Computed values

crystal & space group & functional & average volume per atom [Å³ per atom] & measured \\
\hline
BaSiOS₂ & P2₁2₁2₁, orthorhombic & r2SCAN+rVV10 & 23.1 & - \\
MnThBr6 & R3 & r2SCAN+U+rVV10 & 33.1 & - \\
USeS & P4/nmm, tetragonal & r²SCAN & 22.8 & - \\
BaSrBiS4 & P-1 & r2SCAN+rVV10 & 28.0 & - \\
K₂Mo₂Br₅Cl₃ & C2, monoclinic & rev-vdW-DF2 & 28.4 & - \\
SrGa2Se4 & I-4 & r2SCAN+D3 & 27.2 & - \\
ThCr2Si2-type NpCo₂Si₂ & - & PBE & 14.6 & - \\
ThNF (thorium nitride fluoride) & R3̄m, rhombohedral & r2SCAN+rVV10 & 15.6 & - \\
rock-salt CsCl & Fm-3m & r2SCAN+rVV10 & 41.5 & volume = 43.24 Å³/atom (diffraction) \\
Li₃Fe₂O₆ & Fdd2, orthorhombic & r2SCAN+U & 9.1 & - \\
Li3BiF6 & Pmn21 & r²SCAN & 11.1 & - \\
ThN₂ (thorium dinitride) & I4/mmm, tetragonal & r²SCAN & 13.2 & - \\
Ag₂PdBr₆ & I4/m, tetragonal & HSEsol & 26.7 & - \\
Ti2PS & P63/mmc & PBE & 15.3 & - \\
KAuC2 & P4/mmm & r²SCAN & 23.5 & - \\
ZnWO4 & P2/c & r2SCANh & 10.9 & volume = 11.07 Å³/atom (293 K, diffraction) \\
Zr2ReRh & Pm-3m & r²SCAN & 17.7 & - \\
NaAlV3O8 & Cm & r2SCAN+U & 10.7 & - \\
LiSr₂PdH₅ & Pmmm, orthorhombic & r²SCAN & 12.5 & - \\
WCl₃ (tungsten(III) chloride) & C2/m, monoclinic & r2SCAN+U+rVV10 & 24.1 & - \\
FeCl2 & Pnnm & r2SCAN+U & 21.2 & FeCl2 (R-3m): volume = 21.91 Å³/atom (diffraction) \\
AgAuTe & P21/c & r2SCAN+rVV10 & 23.2 & - \\
Ti3Ag2 & I4/mmm & r²SCAN & 17.1 & - \\
Pb2EuSbO6 & R-3 & r²SCAN & 14.8 & - \\
β-chromium phosphate & Cmcm, orthorhombic & r2SCAN+U & 10.3 & CrPO4 (Imma): volume = 11.74 Å³/atom (diffraction) \\
Mg₂GeTeBr₄ & P3̄m1, trigonal & r2SCAN+rVV10 & 27.3 & - \\
FeV₂O₆ & C2/m, monoclinic & r2SCAN+U & 11.3 & - \\
CsCl-type CsAu & Pm-3m & PBE0 & 41.8 & volume = 38.71 Å³/atom (diffraction) \\
K₃Cu₃Sb₂ & R3̄m, rhombohedral & r2SCAN+rVV10 & 27.4 & - \\
LaAsO₃ & P2₁/m, monoclinic & r²SCAN & 14.2 & - \\
CaBe2N2 & P-3m1 & PBE & 9.2 & CaBe2N2 (I4/mcm): volume = 10.64 Å³/atom (diffraction) \\
NaZn4Sb3 & P-6m2 & r²SCAN & 25.1 & NaZn4Sb3 (P63/mmc): volume = 24.94 Å³/atom (295 K, diffraction) \\